DFT results

crystal, space group, case, experiment, theory, remark, result
C4H9NO4Te, No. 7, -, -, HSE06+D3, -, "density 2.199 g/cm³; mean distance to the closest neighbouring atom 1.162 Å; cell parameter a 7.654 Å; unit cell dimension b 4.962 Å; cell parameter along the c axis 11.67 Å; ∠(a, c) of the conventional cell 116.4 degrees"
carbon dioxide, No. 167, -, "CO2 (solid, Pa-3): density 1530 kg/m³ (194 K)", r2SCAN+D3(BJ), -, density 1.750 g/cm³; mean distance to the closest neighbouring atom 1.160 Å
Hg2Cd2S2TeSe, No. 1, -, -, r²SCAN, -, density 6.429 g/cm³; mean distance to the closest neighbouring atom 2.607 Å; cell parameter a 7.512 Å; unit cell dimension b 7.517 Å; cell parameter along the c axis 14.42 Å
TiV4Cr, No. 216, -, -, GGA-PBEsol, -, density 6.223 g/cm³; mean distance to the closest neighbouring atom 2.566 Å; cell parameter a 6.869 Å; average distance from the Cr site to its 16 nearest neighbors 2.880 Å
Sn2TiS4Se2, P3m1, -, -, HSE06+D3, -, density 4.536 g/cm³; mean distance to the closest neighbouring atom 2.546 Å; cell parameter a 3.629 Å; cell parameter along the c axis 18.34 Å; average distance from the Sn site to its 6 nearest neighbors 2.602 Å
Rb2WBr2I4, I4/mmm, -, -, r²SCAN, -, density 4.907 g/cm³; mean distance to the closest neighbouring atom 2.924 Å; cell parameter a 8.189 Å; cell parameter along the c axis 10.32 Å; average distance from the W site to its 6 nearest neighbors 2.677 Å
Y2Sc2InN5, C2, -, -, r²SCAN, -, "density 5.777 g/cm³; mean distance to the closest neighbouring atom 2.298 Å; cell parameter a 5.726 Å; unit cell dimension b 16.73 Å; cell parameter along the c axis 5.760 Å; ∠(a, c) of the conventional cell 109.4 degrees"
lead borophosphate, No. 154, -, "a = 6.851, c = 6.821 Å (diffraction)", r²SCAN, -, density 5.742 g/cm³; mean distance to the closest neighbouring atom 1.618 Å; cell parameter a 6.921 Å; cell parameter along the c axis 6.881 Å; average distance from the Pb site to its 10 nearest neighbors 2.745 Å
Mo2NbSnS8, No. 38, -, -, rVV10, -, density 4.468 g/cm³; mean distance to the closest neighbouring atom 2.476 Å; cell parameter a 12.15 Å; unit cell dimension b 6.903 Å; cell parameter along the c axis 11.70 Å; average distance from the Nb site to its 6 nearest neighbors 2.516 Å
Na2HgSnSSe3, No. 8, -, -, GGA-PBEsol, -, "density 4.934 g/cm³; mean distance to the closest neighbouring atom 2.608 Å; cell parameter a 7.852 Å; unit cell dimension b 8.261 Å; cell parameter along the c axis 6.940 Å; ∠(a, c) of the conventional cell 108.5 degrees"
Y2CoWO6, No. 148, spins antiparallel between neighbouring (10-11) planes, -, r²SCAN, "doubtful: the cells may differ in a second way, such as a distortion that only some of them made, so their differences needn't come from the stated change", density 7.278 g/cm³; mean distance to the closest neighbouring atom 2.035 Å
CaSc2HfO6, No. 123, -, -, r²SCAN, -, density 5.422 g/cm³; mean distance to the closest neighbouring atom 2.123 Å; cell parameter a 3.903 Å; cell parameter along the c axis 8.130 Å; average distance from the Ca site to its 4 nearest neighbors 2.760 Å
InAl5N5Sb, No. 8, -, -, r²SCAN, -, "density 4.254 g/cm³; mean distance to the closest neighbouring atom 1.953 Å; cell parameter a 10.79 Å; unit cell dimension b 3.196 Å; cell parameter along the c axis 10.79 Å; ∠(a, c) of the conventional cell 112.1 degrees"
Cs2ThCl6, No. 225, -, -, HSE, -, density 3.535 g/cm³; mean distance to the closest neighbouring atom 2.947 Å; cell parameter a 11.01 Å; d_avg (Cl site to first-shell neighbours) 2.677 Å
BaCaTi2O6, No. 8, -, -, r²SCAN, -, "density 5.004 g/cm³; mean distance to the closest neighbouring atom 2.039 Å; cell parameter a 5.617 Å; unit cell dimension b 5.578 Å; cell parameter along the c axis 7.819 Å; ∠(a, c) of the conventional cell 90.01 degrees"
PdAgSn6, P-1, -, -, GGA-PBEsol, -, density 8.052 g/cm³; mean distance to the closest neighbouring atom 2.749 Å; cell parameter a 4.438 Å; unit cell dimension b 6.520 Å; cell parameter along the c axis 6.859 Å; average distance from the Ag site to its 6 nearest neighbors 2.888 Å